Simulation summary

[r2SCAN] tetragonal Zr₂CN [P4/mmm], +3% axial strain in the [001] direction: mean atomic volume = 12.8 Å^3/atom
[PET-OMat-S (machine-learned potential)] tetragonal strontium gallium tantalate (Sr₂GaTaO₆) [I4/m]: mean atomic volume = 12.7 Å^3/atom [experiment: volume 12.27 Å³/atom (298 K, diffraction)]
[SCAN] antiperovskite ZnCo₃C: DOS within ~0.2 eV of EF = 0.722 states/eV per atom, spin polarization near EF = -55.73 %, largest atomic spin magnetic moment = 1.514 μ_B
[PET-OMat-S (machine-learned potential)] tetragonal MgHgS₂ [P4̄m2]: incompressibility = 52 GPa